{"formula": "PdSi2As2", "sg": "P21/c", "xc": "DFT-PBEsol", "ρ_calc [g/cm3]": 5.72, "density of states at the Fermi level [per eV per atom]": 0.28}
{"formula": "ScHTe", "sg": "P-6m2", "xc": "r²SCAN, quasi-harmonic to first order", "r²SCAN orientation-averaged coefficient of linear thermal expansion at 300 K [×10⁻⁶ K⁻¹]": 14.6, "mean αL (r²SCAN, 300–1000 K) [×10⁻⁶ K⁻¹]": 17.0, "Grüneisen γ (300 K, r²SCAN)": 1.85}
{"formula": "Ca2ReH7", "sg": "Imm2", "xc": "DFT-r2SCAN", "highest zone-centre vibrational wavenumber excluding the longitudinal-optical (LO) shift [cm-1]": 2137, "lowest optical phonon frequency [cm-1]": 85, "frequency of H vibrating in phase with its periodic images [cm-1]": 1229}
{"formula": "Li2ZrTl", "sg": "Fm-3m", "xc": "DFT-r2SCAN", "ρ_calc [g/cm3]": 7.28, "energy of cohesion [eV per atom]": 2.75, "density of states at the Fermi level [per eV per atom]": 0.325}
{"formula": "KAu3S2", "sg": "P-3m1", "xc": "DD-r²SCANH with spin-orbit coupling", "lowest direct band-to-band transition energy minus band gap in DD-r2SCANH [eV]": 0.51}
{"formula": "1T-platinum disulfide", "xc": "DFT-HSE06", "calculated direct gap Eg^dir [eV]": 1.68}
{"formula": "Ba7PbCl16", "sg": "Pm", "xc": "r²SCAN+rVV10", "highest zone-centre vibrational wavenumber excluding the longitudinal-optical (LO) shift [cm-1]": 212, "position of the strongest Raman peak between 120 and 400 cm⁻¹ [cm-1]": 188, "Raman efficiency of the most intense line between 120 and 400 cm⁻¹ [10⁻⁹ per cm and steradian]": 15.3, "Raman efficiency summed over all non-longitudinal modes between 120 and 400 cm⁻¹ [10⁻⁹ per cm and steradian]": 161.5, "area of the dominant Raman band in the 120–400 cm⁻¹ window normalised to the whole-spectrum area [%]": 6}
{"formula": "RbKTeSe2", "sg": "Cmc21", "xc": "DFT-r2SCAN", "ρ_calc [g/cm3]": 3.97, "E_compound − E_competing phases [meV per atom]": 9, "energy of cohesion [eV per atom]": 2.76}
{"formula": "TiReMn", "sg": "P-3m1", "xc": "DFT-r2SCAN", "ρ_calc [g/cm3]": 11.81, "E_compound − E_competing phases [meV per atom]": 100, "energy of cohesion [eV per atom]": 5.37, "density of states at the Fermi level [per eV per atom]": 0.25}
{"formula": "Hf2NiIr4Pt", "sg": "P4/mmm", "xc": "DFT-r2SCAN", "mean atomic volume [A^3/atom]": 15.0}
{"formula": "rubidium auride (RbAu)", "sg": "Pm-3m", "xc": "DFT-PBE", "mean atomic volume [A^3/atom]": 36.9, "experimental value": "volume 34.41 Å³/atom (293 K, diffraction)"}
{"formula": "Cu4TiTe4", "sg": "P-43m", "xc": "DFT-HSE06", "calculated direct gap Eg^dir [eV]": 1.73}